Pd2Se3 (space group Pmmn, orthorhombic)
functional: r2SCAN+rVV10
cell volume per atom: 24 Å³ per atom

CuZnGaSe3 (space group Cm, monoclinic)
functional: DFT-r2SCAN
computed energy band gap: 0.4 eV

NbCuGa (space group Amm2), (010) surface
functional: DFT-r2SCAN
work function Φ: 4.5 eV

HgCd3Te4 (space group P-43m, cubic)
functional: the study of doping limits (r2SCAN+rVV10, against HSE06's band edges)
E_CBM − E_pin for n-type doping: -0.13 eV
p-type Fermi-level pinning energy above the valence-band maximum: -0.15 eV
lesser of the p-type doping limit above EV and the n-type doping limit below EC: -0.15 eV

Ag16Cd7MnSi8O32 (space group P1, triclinic)
functional: DFT-r2SCAN
cell volume per atom: 13 Å³ per atom

Ge2As2Se5 (space group P-3m1)
functional: G₀W₀@r2SCAN
computed Eg (G0W0): 0.68 eV

Mn2Fe3Ga3 (space group Cm)
functional: DFT-r2SCAN
shear modulus of elasticity: 50 GPa
modulus of elasticity in tension: 133 GPa

Mg6VO8 (space group Fm-3m)
functional: DFT-r2SCAN
maximum on-site magnetic moment: 0.77 μ_B
magnetization: 0.00 T
lowest energy among non-FM spin configurations, referenced to FM: -2 meV per magnetic atom

TiRe (space group Pm-3m)
functional: DFT-r2SCAN
cell volume per atom: 15 Å³ per atom
experimental value: volume 14.95 Å³/atom (diffraction)

Ca2Fe2O7 (space group Fd-3m, cubic)
functional: r2SCAN+U
bulk modulus B: 143 GPa

LaBiOS2(001) slab (space group P4/nmm, tetragonal)
functional: r2SCAN+D4
surface energy: 0.3 J/m^2

antifluorite magnesium silicide(111) slab
functional: the study of adsorption in HSE06 (starting from r2SCAN's structures)
remark: at this coverage
ΔE_H* (HSE06): 0.96 eV

Nb2BS (space group P63/mmc)
functional: r2SCAN+D4
bulk modulus B: 196 GPa

Ta4CoBe(310) slab (space group I422, tetragonal), spin polarization neglected
functional: DFT-r2SCAN
surface energy: 2.9 J/m^2

CuPd5S8(110) slab (space group F-43m, cubic)
functional: DFT-r2SCAN
surface energy: 0.7 J/m^2

CoNiAs2 (space group P-3m1, trigonal)
functional: DFT-r2SCAN
cell volume per atom: 14 Å³ per atom

ZnTc2O8 (zinc pertechnetate) (space group P-3m1, trigonal)
functional: G0W0 with spin-orbit coupling
computed energy band gap: 5.8 eV

Mg2GeO4 (space group Fd-3m)
functional: DFT-HSE06
cell volume per atom: 10 Å³ per atom
experimental value: volume 10.01 Å³/atom (diffraction)

Ca2AlO3I (space group P4/nmm)
functional: DFT-r2SCAN
density ρ: 4.12 g/cc
E_compound − E_competing phases: 41 meV/atom
cohesive energy of the solid: 5.46 eV/atom

Ni3GaGe2 (space group P6/mmm), (20-21) surface, no spin
functional: DFT-r2SCAN
work function Φ: 4.8 eV

Sn6GeO8 (space group F-43m, cubic)
functional: DFT-r2SCAN
shear modulus of elasticity: 19 GPa
modulus of elasticity in tension: 49 GPa

NaSCN (sodium thiocyanate) (space group Pnma, orthorhombic)
functional: derived from HSE06, and from the study of self-trapping (r2SCAN, with the carrier's self-interaction removed), with any spin-orbit correction
computed conduction band minimum relative to the small hole polaron level, with any spin-orbit correction to Eg: 3.64 eV

Y11Pd4Cd9 (space group Cmmm)
functional: DFT-r2SCAN
E_f: -0.6 eV/atom

Er3Cu3Sb4 (space group I-43d, cubic)
functional: HSE06+D3
E_f: -0.9 eV/atom

CaPtGa3 (space group I4mm, tetragonal)
functional: r2SCAN+rVV10
magnetization M: 0.0 μB/atom

Zr2Co3Ge4 (space group Cmce, orthorhombic), spin polarization neglected
functional: DFT-r2SCAN
computed energy band gap: 0.0 eV

Sr2V3O9 (space group Cc, monoclinic)
functional: r2SCAN+U
OH adsorption free energy: 0.07 eV
oxygen evolution overpotential η: 1.60 V
free energy change from *OH to *O: 0.76 eV

TaMnCo4 (space group F-43m, cubic)
functional: DFT-r2SCAN
magnetization M: 1.6 μB/atom

KSbSe2 (space group P-1, triclinic)
functional: derived from HSE06, and from the study of doping limits (r2SCAN+rVV10, against HSE06's band edges)
separation of the n-type and p-type Fermi-level pinning energies: 1.20 eV

Y2ReAl3 (space group R-3m, rhombohedral)
functional: DFT-r2SCAN
shear modulus of elasticity: 68 GPa
modulus of elasticity in tension: 169 GPa

SbBr3 (antimony tribromide) (space group Pnma, orthorhombic)
functional: DD-r2SCANH with spin-orbit coupling
offset of the lowest direct gap above the band gap computed with DD-r²SCANH: 0.11 eV

Sr3V2O8 (strontium orthovanadate) (space group R-3, rhombohedral)
functional: DFT-r2SCAN
density ρ: 4.46 g/cc
cohesive energy of the solid: 6.01 eV/atom